Computed values

TaNbGaC [Pm]; r²SCAN; volume 14 Å³/atom
YSc4N5 [#166], -1% uniaxial strain along [1-100]; MACE-MPA-0 (machine-learned potential); volume 12 Å³/atom
V2Pt2Se5Te3 [P3m1], no spin; rev-vdW-DF2; volume 23 Å³/atom
NaLiLuSbS4 [P2/m]; r²SCAN; volume 21 Å³/atom
AgS2TaO7 [Cmcm], -0.8% biaxial strain in the (100) plane; PET-OMat-S+D3(BJ) (machine-learned potential); volume 14 Å³/atom
TaCoTe2 [#14], at 6 GPa; rev-vdW-DF2; volume 20 Å³/atom; vs measured: TaCoTe2 (P21/c) at ambient pressure: volume 22.21 Å³/atom (298 K, diffraction)
B4P3As [#156]; GFN1-xTB (tight binding); volume 12 Å³/atom
HfMn2As2 [I4/mmm], -0.5% biaxial strain in the (110) plane; GGA-PBEsol; volume 14 Å³/atom
VCo3 [#194], -1% biaxial strain in the (10-10) plane; MACE-MPA-0 (machine-learned potential); volume 11 Å³/atom; vs measured: unstrained VCo3 (P6/mmm): volume 11.21 Å³/atom (diffraction)
Ga8Se5S3 [#156], +1% biaxial strain in the (0001) plane; r²SCAN+D3(BJ); volume 24 Å³/atom
Sn3VS2Se6 [#156]; rev-vdW-DF2; volume 24 Å³/atom
NbMoTe4 [#38]; BEEF-vdW; volume 28 Å³/atom
Li2BeSnSe4 [I-4]; r²SCAN; volume 23 Å³/atom
Nb3Mo2Cu [#65]; GGA-PBEsol; volume 16 Å³/atom
Hf4Fe3Co [Pmmm]; PET-OMat-S (machine-learned potential); volume 15 Å³/atom
In6NPAs4 [#6]; r²SCAN; volume 25 Å³/atom
TaNbN [Cm]; PET-OMAD-S (machine-learned potential); volume 13 Å³/atom
SnAu [Pm-3m]; LDA; volume 21 Å³/atom; vs measured: SnAu (P63/mmc): volume 22.35 Å³/atom (diffraction)
ZnMn2SnO6 [R3], spins ferromagnetic; r²SCAN; volume 11 Å³/atom
C12H8N2O4 [#2]; r²SCAN+D3(BJ); volume 9 Å³/atom; vs measured: volume 9.78 Å³/atom (298 K, diffraction)
Sn2BiNbO6 [#146], +4.5% uniaxial strain along [11-20]; r²SCAN+rVV10; volume 18 Å³/atom
KSrHfNbO6 [#216]; GGA-PBEsol; volume 13 Å³/atom
PSiF7 [P-1]; rVV10; volume 14 Å³/atom
PuGa2 [#191]; LDA (remark: doubtful: it relaxed to a cell whose proportions differ from the given one's by over 8%); volume 18 Å³/atom
Cl (chlorine) [#139]; r²SCAN+rVV10; volume 22 Å³/atom; vs measured: Cl (Cmce): volume 27.89 Å³/atom (55 K, diffraction)
MnFe5Pd2 [#47], -1% biaxial strain in the (001) plane; r²SCAN; volume 13 Å³/atom
Ir4MgZnTi2 [#139]; GGA-PBEsol; volume 14 Å³/atom
TiAu8 [#139]; EAM (force field); volume 17 Å³/atom
PbHfS3 [#148]; r²SCAN; volume 25 Å³/atom; vs measured: PbHfS3 (Pnma): volume 23.40 Å³/atom (diffraction)
AgLi2PSe4 [#121]; r²SCAN; volume 23 Å³/atom
MoSbO5 [#15], at 4 GPa; PET-OMat-S (machine-learned potential); volume 12 Å³/atom
cubic perovskite potassium niobate; HSE; volume 13 Å³/atom; vs measured: KNbO3 (P4mm): volume 12.98 Å³/atom (diffraction)